{"compound": "Ta4Co7Cu", "space_group": "C2/m", "method": "SCAN", "calculated bandgap [eV]": 0.0}
{"compound": "RbF", "space_group": "F-43m", "method": "SevenNet-0 (machine-learned potential)", "bulk modulus [GPa]": 21, "expt.": "RbF (rocksalt, Fm-3m): bulk modulus = 26.2 GPa (293 K)"}
{"compound": "Co10NiIr", "space_group": "P3m1", "method": "GGA-PBE", "calculated bandgap [eV]": 0.0}
{"compound": "Mn4FeNiB4", "space_group": "C2/m", "method": "WC", "net magnetization [Bohr magnetons per atom]": 0.6}
{"compound": "Cd2SSe", "space_group": "R-3m", "system": "using the Sn2SSe cell parameters", "method": "PW91", "remark": "doubtful", "D(E) averaged from about 0.2 eV below to about 0.2 eV above EF [states/eV per atom]": 0.134}
{"compound": "Ba3HfSn2O9", "space_group": "P4/mmm", "method": "mBJ", "hole conductivity effective mass (directional harmonic mean) [m0]": 1.892}
{"compound": "cubic Laves phase CaAl2", "method": "GGA-PBEsol", "D(E) averaged from about 0.2 eV below to about 0.2 eV above EF [states/eV per atom]": 0.453}
{"compound": "rock-salt TiC", "space_group": "Fm-3m", "method": "MACE-MPA-0 (machine-learned potential)", "remark": "without LO-TO splitting", "highest-frequency Γ mode without LO–TO splitting [1/cm]": 461}
{"compound": "LiSbF2Br2", "space_group": "P4mm", "method": "revPBE+D3(BJ)", "conduction-band effective mass [m0]": 0.30}
{"compound": "MnPt5Ni6", "space_group": "P4/mmm", "system": "+1% biaxial strain parallel to (001)", "method": "r²SCAN", "D(E) averaged from about 0.4 eV below to about 0.4 eV above EF [states/eV per atom]": 0.938, "electron spin polarization in an energy window around EF [%]": -55.08, "maximum local spin moment [μ_B]": 3.756, "energy difference ΔE with respect to the unstrained lattice [meV per atom]": 1.606, "half-trace of the in-plane stress tensor (compression negative) [GPa]": 1.862}
{"compound": "Pb2WMoO8", "space_group": "I-4", "system": "+3% biaxial strain parallel to (100)", "method": "HSE06@PBE", "remark": "doubtful: the step to a band edge, which was taken from another method's bands, may not hold here", "calculated lowest direct bandgap [eV]": 4.511}
{"compound": "LiOH", "space_group": "P4/nmm", "system": "-1.6% [110] uniaxial strain", "method": "r2SCAN+D3(BJ)", "remark": "without LO-TO splitting", "highest-frequency Γ mode without LO–TO splitting [1/cm]": 3858, "expt.": "unstrained LiOH (P4/nmm): highest zone-centre phonon = 3678 cm⁻¹ (powder, infrared absorption)"}
{"compound": "LaVO3", "space_group": "R-3c", "method": "AM05", "D(E) averaged from about 0.2 eV below to about 0.2 eV above EF [states/eV per atom]": 0.571, "electron spin polarization in an energy window around EF [%]": 90.05, "maximum local spin moment [μ_B]": 1.659, "expt.": "LaVO3 (phase not stated): ordered moment = 1.3 μB (for V, C-type antiferromagnetic phase, approximate)"}
{"compound": "NbWCO", "space_group": "Pmma", "system": "on the lattice of NbWCN", "method": "GGA-PBE", "D(E) averaged from about 0.2 eV below to about 0.2 eV above EF [states/eV per atom]": 0.483}
{"compound": "LuAl3C3", "space_group": "P63/mmc", "method": "PET-MAD-S 1.6 (machine-learned potential)", "bulk modulus [GPa]": 150}
{"compound": "Li2TaNbO6", "space_group": "C2", "system": "-1% [010] uniaxial strain", "method": "MACE-MPA-0+D3(BJ) (machine-learned potential)", "energy difference ΔE with respect to the unstrained lattice [meV per atom]": 0.589, "stress along the uniaxial loading direction (positive for tension) [GPa]": -1.604}
{"compound": "Ge2OF5", "space_group": "C2/m", "method": "HSE", "calculated lowest direct bandgap [eV]": 5.251}
{"compound": "SnSSe", "space_group": "P3m1", "system": "using the ZrSSe cell parameters", "method": "PBE+D3(BJ)", "bulk modulus [GPa]": 44}
{"compound": "CsGd2CuS4", "space_group": "Cmcm", "method": "PBE+U", "maximum local spin moment [μ_B]": 6.860}
{"compound": "Rb3Ag3Bi2", "space_group": "P-6m2", "method": "PET-OMAD-S (machine-learned potential)", "E_form [eV atom⁻¹]": 0.1}
{"compound": "Cd6S3Se2Te", "space_group": "P3m1", "method": "SevenNet-l3i5 (machine-learned potential)", "V/N [A^3/atom]": 29}
{"compound": "Er3Co8Sn4", "space_group": "P63mc", "method": "GGA-PBE", "V/N [A^3/atom]": 17}
{"compound": "TaNbCN", "space_group": "P4/mmm", "system": "(100) biaxial strain, ε∥ = +2.4%, ε⊥ = 0", "method": "PET-MAD-S 1.6 (machine-learned potential)", "energy difference ΔE with respect to the unstrained lattice [meV per atom]": 21.93, "half-trace of the in-plane stress tensor (compression negative) [GPa]": 12.82}
{"compound": "GaAlB2N4", "space_group": "Amm2", "method": "SevenNet-l3i5+D3(BJ) (machine-learned potential)", "Voigt–Reuss–Hill shear modulus [GPa]": 158.7, "VRH Young's modulus [GPa]": 394.9, "Poisson's ratio from the Hill-averaged bulk and shear moduli": 0.244, "hardness (Vickers, empirical estimate) [GPa]": 23.96, "aggregate compressional wave velocity VP [km/s]": 10.33, "polycrystalline shear wave velocity [km/s]": 6.012}
{"compound": "marcasite-type RuAs2", "space_group": "Pnnm", "method": "PET-OMAD-S (machine-learned potential)", "Voigt–Reuss–Hill shear modulus [GPa]": 99.86, "VRH Young's modulus [GPa]": 244.9, "Poisson's ratio from the Hill-averaged bulk and shear moduli": 0.226, "aggregate compressional wave velocity VP [km/s]": 5.811, "polycrystalline shear wave velocity [km/s]": 3.456, "elastic Debye temperature θD [K]": 446.5}
{"compound": "Hf2ZrTiSi4", "space_group": "Pm", "method": "GGA-PBEsol", "V/N [A^3/atom]": 16}
{"compound": "BaAl2SnO6", "space_group": "P4/mmm", "method": "MACE-MPA-0 (machine-learned potential)", "V/N [A^3/atom]": 11}
{"compound": "HfGeSi", "space_group": "Fdd2", "method": "r²SCAN", "V/N [A^3/atom]": 17}
{"compound": "Hg", "space_group": "P6/mmm", "system": "-0.8% [0001] uniaxial strain", "method": "r²SCAN", "V/N [A^3/atom]": 27, "expt.": "unstrained Hg (P21/c): volume = 45.13 Å³/atom (diffraction)"}
{"compound": "W2SSe3", "system": "atomically thin sheet", "method": "HSE06@PBE", "calculated bandgap [eV]": 2.2}
{"compound": "Zn2As2O7", "space_group": "C2/m", "system": "under an applied pressure of 3 GPa", "method": "GLLB-SC", "calculated bandgap [eV]": 3.8}
{"compound": "monoclinic NaOH", "system": "-3% [100] uniaxial strain", "method": "GGA-PBE", "cell parameter a [Å]": 3.333, "unit cell dimension b [Å]": 3.445, "theoretical density [g/cm³]": 1.998, "mean nearest-neighbor separation [Å]": 1.429, "minimum distance from Na to its nearest neighbors [Å]": 2.342, "maximum distance from Na to its first-shell neighbors [Å]": 2.422, "expt.": "unstrained NaOH (Cmcm): density = 2.03 g/cm³"}